Computed values

With r2SCAN+D3(BJ), we obtain for monoclinic Hf<sub>2</sub>ZrS<sub>2</sub>Se<sub>4</sub> (space group Cm) (at p = 8 GPa) a computed E<sub>gap</sub> of 0.15 eV.

Calculations on trigonal Ge<sub>2</sub>Sc<sub>2</sub>Te<sub>5</sub> (space group P-3m1) with LDA yield an effective mass of electrons of 0.44 m0.

With PBEsol, we obtain for trigonal Cd<sub>4</sub>Be<sub>2</sub>S<sub>3</sub>Se<sub>3</sub> (space group P3m1) a ρ<sub>calc</sub> of 4.919 g/cm3, a mean NN distance of 2.368 Å, a length of lattice vector a of 3.947 Å, a c-axis length of 20.03 Å and a mean Be-site bond distance (CN = 4) of 2.318 Å.

When unstrained SrCl2 (Fm-3m) is measured, the band gap is 7.5 eV. Calculations on orthorhombic SrCl<sub>2</sub> (space group Pnnm) (at the lattice parameters of CaCl<sub>2</sub>) with r2SCAN yield a computed smallest valence-to-conduction band gap at the same k-point of 6.181 eV.

Calculations on In2AlN2Sb (space group I-4m2) with PBE yield a heat of formation of -0.21 eV atom⁻¹.

Calculations on orthorhombic Sn<sub>3</sub>GeO<sub>8</sub> (space group Cmmm) (-3% uniaxial strain parallel to [001]) with HSE06@PBE yield a computed smallest valence-to-conduction band gap at the same k-point of 2.575 eV.

With MACE-MPA-0 (machine-learned potential), we obtain for rhombohedral ZrSi<sub>5</sub>N<sub>8</sub> (space group R-3m) a lowest optical phonon frequency at Γ (imaginary shown as negative) of 114.7 cm^-1.

Measurements on LaCuOSe (P4/nmm) find a hole mass of 1.6 m_e (1.7e+21 carriers per cm³, 298 K, Mg-doped, degenerate p-type, epitaxial film, free-carrier absorption). With LDA (VWN), we obtain for tetragonal LaCuOSe (space group P4/nmm) ((110) biaxial strain, ε = -1.5%) a harmonic mean of the directional hole effective masses of 0.549 m0.

Measurements on SrTiO3 (Pm-3m) find a highest zone-centre phonon of 546 cm⁻¹ (cubic perovskite, earlier experimental reports). With PBE, we obtain for cubic SrTiO<sub>3</sub> (space group Pm-3m) (remark: without LO-TO splitting) a maximum zone-center phonon frequency (no LO-TO splitting) of 509 cm^-1.

Calculations on RbNa2CoO3 (space group Pmmn) with PBE+U yield a length of lattice vector a of 6.107 Å, a b lattice parameter of 6.451 Å and a c-axis length of 6.154 Å.

Measurements on Rh (Fm-3m) find a bulk modulus of 264 GPa (fcc, ultrasound). Calculations on face-centered cubic Rh with PBE (remark: doubtful) yield a K<sub>0</sub> of 258 GPa.

Calculations on hexagonal Ca<sub>3</sub>Mg<sub>3</sub>FeP<sub>4</sub> (space group P6<sub>3</sub>mc) with PBE yield a maximum spin magnetic moment on a single atom of 2.210 Bohr magnetons.

Calculations on trigonal Ge<sub>3</sub>Si (space group P3m1) ((0001) biaxial strain, ε = -1.2%) with Tersoff (force field) yield a strain energy per atom of 3.828 meV per atom and an average in-plane stress (tensile positive) of -2.388 GPa.

As measured, HfGeO4 (I41/a) has a volume of 10.34 Å³/atom (diffraction). Calculations on tetragonal HfGeO<sub>4</sub> (space group I-4m2) with PET-OMAD-S (machine-learned potential) yield a volume per atom of 12.2 Å³/atom.

With rev-vdW-DF2, we obtain for monoclinic BaMnAsCl (space group Cm) a heat of formation of -1.06 eV atom⁻¹.

With PBEsol, we obtain for α-quartz SiO2 (space group P3221) (+2.25% uniaxial strain along [0001], other dimensions held) a mean NN distance of 1.621 Å, a minimum distance from Si to its nearest neighbors of 1.621 Å and a first-shell Si bond distance (max.) of 1.625 Å.

Calculations on hexagonal AlB<sub>5</sub>N<sub>6</sub> (space group P-62m) with HSE06@PBE yield a computed smallest valence-to-conduction band gap at the same k-point of 5.263 eV.

With PBE+D3(BJ), we obtain for γ-In<sub>2</sub>S<sub>3</sub> a Voigt–Reuss–Hill shear modulus of 20.20 GPa, an aggregate Young's modulus Y (VRH) of 51.80 GPa, a C<sub>11</sub> of 112.2 GPa, a C<sub>12</sub> of 39.12 GPa and a C<sub>13</sub> of 16.53 GPa.

With revPBE, we obtain for tetragonal CrMoC<sub>2</sub> (space group P4/mmm) (at the lattice parameters of CrTaC<sub>2</sub>) a K<sub>0</sub> of 215 GPa.

With LDA, we obtain for a 2D form of Ga<sub>4</sub>Te<sub>2</sub>SeS (remark: doubtful) an ionisation energy of 5.68 eV.

With PBEsol, we obtain for ZrCr2N3 (space group I4/mmm) (remark: not the ground state) a lowest optical phonon frequency at Γ (imaginary shown as negative) of -234.8 cm^-1.

Experiment gives HfO2 (P21/c) a volume of 11.53 Å³/atom (diffraction). With PBE, we obtain for anatase HfO2 (space group I41/amd) a volume per atom of 14.1 Å³/atom.

Calculations on hexagonal Ta<sub>2</sub>NbWC<sub>4</sub> (space group P-6m2) ((0001) biaxial strain, ε = -1%) with r2SCAN yield a lattice strain perpendicular to the (0001) planes of 0.352 %.

Calculations on monoclinic ScGaAl<sub>2</sub>N<sub>4</sub> (space group Pm) with BLYP yield a heat of formation of -1.45 eV atom⁻¹.